Volume, by material and method

TlV3O6(SeO3)2 (P63): calculated: r²SCAN+rVV10 13.53 Å³/atom; DFT (r2SCAN) 14.06 Å³/atom | expt.: 13.96 Å³/atom (296 K, diffraction)
C22H18Br4O4 (C2/m): calculated: r²SCAN+rVV10 10.81 Å³/atom | expt.: 11.20 Å³/atom (100 K, diffraction)
C2H4N4O3S (P21/c): calculated: r²SCAN+rVV10 10.24 Å³/atom | expt.: 10.69 Å³/atom (120 K, diffraction)
OsOF5 (Pnma): calculated: r²SCAN+rVV10 13.05 Å³/atom | expt.: 14.82 Å³/atom (diffraction)
C10H4N2S6 (P-1): calculated: r²SCAN+rVV10 13.81 Å³/atom | expt.: 14.64 Å³/atom (295 K, diffraction)
C4H6MnO6 (P212121): calculated: r²SCAN+U+rVV10 9.32 Å³/atom | expt.: 9.54 Å³/atom (173 K, diffraction)
chopinite Mg3(PO4)2: calculated: hybrid DFT (HSE06) 11.05 Å³/atom; DFT (r2SCAN) 10.96 Å³/atom | expt.: 12.24 Å³/atom (296 K, diffraction); 12.18 Å³/atom (diffraction); 10.99 Å³/atom (diffraction)
Tl2(SeO3)3 (P21/c): calculated: DFT (r2SCAN) 16.1 Å³/atom; r²SCAN+rVV10 15.17 Å³/atom | expt.: 15.23 Å³/atom (120 K, diffraction)
Ni2Ga3 (P-3m1): calculated: DFT (PBEsol) 13.5 Å³/atom; r²SCAN+rVV10 13.45 Å³/atom; DFT (PBE) 14.16 Å³/atom; vdW-DF2 15.9 Å³/atom; DFT (r2SCAN) 13.59 Å³/atom; DFT-LDA 13.14 Å³/atom; SevenNet-l3i5 (machine-learned potential) 14.1 Å³/atom; MACE-MPA-0 (machine-learned potential) 14.18 Å³/atom | expt.: 13.89 Å³/atom (diffraction)
C17H10FN3O2 (P-1): calculated: r²SCAN+rVV10 9.52 Å³/atom; rVV10 9.671 Å³/atom | expt.: 10.26 Å³/atom (293 K, diffraction)
magnesiochromite (MgCr2O4): calculated: DFT-LDA 9.81 Å³/atom; DFT (PBEsol) 10.18 Å³/atom; rVV10 10.63 Å³/atom; optB88-vdW 10.44 Å³/atom; DFT (PBE) 10.54 Å³/atom; hybrid DFT (HSE06) 10.3 Å³/atom; DFT (r2SCAN) 10.33 Å³/atom; PBE0 10.3 Å³/atom | expt.: 10.32 Å³/atom (293 K, diffraction); 10.33 Å³/atom (diffraction); 10.33 Å³/atom (diffraction)
Mg(H2SO4)2(HSO4)2 (P21/c): calculated: r²SCAN+rVV10 10.59 Å³/atom | expt.: 11.04 Å³/atom (diffraction)
Li2CoW2O8 (P-1): calculated: DFT (r2SCAN) 10.37 Å³/atom; r²SCAN+U 10.45 Å³/atom; DFT (PBE) 10.7 Å³/atom | expt.: 10.49 Å³/atom (diffraction)
Ti2Ni (Fd-3m): calculated: MEAM (force field) 14.65 Å³/atom; DFT (r2SCAN) 14.79 Å³/atom; PET-MAD-S 1.6 (machine-learned potential) 14.81 Å³/atom; DFT (PBEsol) 14.41 Å³/atom; DFT-LDA 13.93 Å³/atom | expt.: 14.94 Å³/atom (diffraction)
FeSbO2F2 (C2/c): calculated: PBE+U 13.92 Å³/atom; DFT (PBEsol) 13.13 Å³/atom; r²SCAN+U 13.26 Å³/atom; DFT (r2SCAN) 13.11 Å³/atom; PET-OMat-S (machine-learned potential) 13.92 Å³/atom; SevenNet-0 (machine-learned potential) 13.82 Å³/atom | expt.: 13.15 Å³/atom (293 K, diffraction)
C2H6N8O5 (P-1): calculated: r²SCAN+rVV10 9.21 Å³/atom | expt.: 9.74 Å³/atom (173 K, diffraction)